Calculated properties

Crystal	Space group	System	experimental value	Functional	Remark	Result
WSeTe	-	sheet, ε_biax = -2.4% in plane	-	PBEsol	-	ionization potential 4.68 eV
HfSnS4	P2/m	-	-	SCAN	doubtful: the gap is so narrow that the bands may be crossed or inverted	computed band gap 0.12 eV
InS	Pnnm	-	formation enthalpy -133.9 kJ/mol (298 K)	AM05	doubtful: it relaxed to a cell whose proportions differ from the given one's by over 8%	formation energy -0.53 eV per atom
NiAs-type CrTe	P63/mmc	-1% axial strain in the [11-20] direction	unstrained CrTe (P63/mmc): volume 21.31 Å³/atom (diffraction)	MACE-MPA-0 (machine-learned potential)	-	volume 23.3 Å³ per atom
CdHgS2	R3m	-	-	PET-OMAD-S (machine-learned potential)	-	volume 25.0 Å³ per atom
Mn3Bi4O6F6	I-43m	-	-	r2SCAN	-	computed gap between filled and empty bands at the mesh's k-points, which can be wider than the band gap (0 if under 0.1 eV) 0.62 eV
CsCdF2I	Pmmm	-	-	PET-MAD-S 1.6 (machine-learned potential)	-	lowest optical phonon at the zone centre (negative if imaginary) 25.44 cm⁻¹
KScHf2O6	Amm2	-	-	r2SCAN	-	volume 13.6 Å³ per atom
orthorhombic tridymite (SiO2)	C2221	-	SiO2 (P42/mnm): highest zone-centre phonon 966.2 cm⁻¹ (Raman)	PBEsol	without LO-TO splitting	highest zone-center phonon frequency 1240 cm⁻¹
AgCuCl2	R-3m	-	-	PET-OMat-S (machine-learned potential)	-	volume 19.1 Å³ per atom
ZrSiO4	Cmmm	-	-	GW (G0W0@PBE)	-	computed smallest direct gap 3.097 eV
BaNiCrF7	C2	-	-	r2SCAN	-	net magnetic moment 0.00 μB per atom